At the PET-MAD-S 1.6 (machine-learned potential) level, MgZn3Sb2S [P4/mmm, #123] shows a cell volume per atom of 23.8 Å3/atom.

At the DFT-PBE level, ZrSiCSn [Pmm2, #25] shows a cell volume per atom of 18.7 Å3/atom.

According to DFT-r2SCAN, face-centered cubic Ti has a cell volume per atom of 17.4 Å3/atom. As measured, Ti (P63/mmc) has a volume of 17.66 Å³/atom (diffraction).

According to DFT-PBEsol, WMo3N4 [Fmm2, #42] (under uniaxial strain of -1.6% in the [010] direction) has a cell volume per atom of 9.9 Å3/atom.

According to DFT-r2SCAN, YNbO4 [P-4m2] (at 15 GPa) has a cell volume per atom of 10.7 Å3/atom. In the lab, YNbO4 (C2/c) at ambient pressure shows a volume of 12.36 Å³/atom (diffraction).

According to DFT-r2SCAN, wurtzite BeTe has a cell volume per atom of 22.7 Å3/atom.

At the PBE+D3(BJ)-ATM level, Cu6Ir3Pt [P-6m2, #187] shows a cell volume per atom of 13.1 Å3/atom.

At the PET-OMAD-S (machine-learned potential) level, AuAg2In2 [Aea2, #41] (under 4 GPa pressure) shows a cell volume per atom of 19.6 Å3/atom.

At the SevenNet-0 (machine-learned potential) level, Pd8GeSi7 [Cm] (remark: doubtful: it relaxed to a cell whose proportions differ from the given one's by over 8%) shows a cell volume per atom of 15.1 Å3/atom.

According to rigid-ion Morse (force field), SnSiO4 [P21, #4] ((010) plane strained biaxially by -1%) (remark: doubtful: it relaxed to a cell whose proportions differ from the given one's by over 8%) has a cell volume per atom of 14.2 Å3/atom.

According to PBE+D3(BJ), AgGaSeTe [P-6m2] has a cell volume per atom of 25.8 Å3/atom.

According to DFT-PBEsol, TiYTa2O8 [C2, #5] has a cell volume per atom of 11.2 Å3/atom.

At the DFT-PBE level, Zr2In3Al3 [P-4m2, #115] (under uniaxial strain of -1.5% in the [001] direction) shows a cell volume per atom of 19.9 Å3/atom.

At the DFT-PBE level, ZrVSiGe [Pmm2, #25] shows a cell volume per atom of 16.7 Å3/atom.

At the PET-OMat-S (machine-learned potential) level, Ga3PAsSb [P3m1, #156] shows a cell volume per atom of 24.8 Å3/atom.

According to DFT-r2SCAN, Ga3SbN4 [Cm, #8] has a cell volume per atom of 12.8 Å3/atom.

At the DFT-PBE level, AgFeOS [R3m, #160] shows a cell volume per atom of 13.5 Å3/atom.

At the DFT (LDA) level, Ba3ZrHf2O9 [P4/mmm, #123] (under uniaxial strain of +3% in the [001] direction) shows a cell volume per atom of 14.3 Å3/atom.

According to DFT-PBE, NbAg7 [Im-3m] has a cell volume per atom of 18.0 Å3/atom.

At the DFT-PBEsol level, ZrO2 [C2/m] shows a cell volume per atom of 14.7 Å3/atom. In the lab, ZrO2 (P21/c) shows a volume of 11.74 Å³/atom (diffraction).

According to PET-OMAD-S (machine-learned potential), HfZrO4 [I41/a, #88] has a cell volume per atom of 11.0 Å3/atom.

According to GFN1-xTB (tight binding), InGa2Al2P5 [R3m, #160] has a cell volume per atom of 22.7 Å3/atom.

According to GFN1-xTB (tight binding), In3GaN4 [Cm, #8] ((100) plane strained biaxially by +1.2%) has a cell volume per atom of 16.4 Å3/atom.

At the DFT-PBE level, Pb2GeSn [P3m1, #156] shows a cell volume per atom of 36.3 Å3/atom.

According to PET-OMAD-S (machine-learned potential), HfTaC2 [R-3m] (+0.8% uniaxial strain along [1-100]) has a cell volume per atom of 11.5 Å3/atom.

According to DFT-PBEsol, Ga2AlP3 [P3m1, #156] has a cell volume per atom of 20.2 Å3/atom.

At the DFT (LDA) level, CdHgTe2 [P-6m2, #187] (under 2 GPa pressure) shows a cell volume per atom of 31.3 Å3/atom.

According to revTPSS, IrCuAl6 [P-6m2, #187] (under 10 GPa pressure) has a cell volume per atom of 14.2 Å3/atom.

According to DFT-PBE, Ni2Pt2GeSi3 [Pm, #6] (under 10 GPa pressure) has a cell volume per atom of 13.6 Å3/atom.

According to DFT-PBE, YTaO4 [P-4m2, #115] has a cell volume per atom of 11.7 Å3/atom. Experimentally, YTaO4 (P2/c) has a volume of 12.21 Å³/atom (diffraction).

At the DFT-r2SCAN level, HfTa2NbO8 [Imm2, #44] (under uniaxial strain of -2% in the [010] direction) shows a cell volume per atom of 11.9 Å3/atom.

At the PET-OMAD-S (machine-learned potential) level, LiCuB2C2 [Imm2, #44] shows a cell volume per atom of 8.1 Å3/atom.